Calculations on BiRuO3 [R3c] ((0001) biaxial strain, ε∥ = +1.6%, ε⊥ = 0) with DFT (LDA) yield a theoretical band gap of 0.00 eV.
Calculations on B2 RuTi [Pm-3m] with SCAN yield a volume per atom of 14.3 Å³ per atom. When it is measured, the volume is 14.42 Å³/atom (diffraction).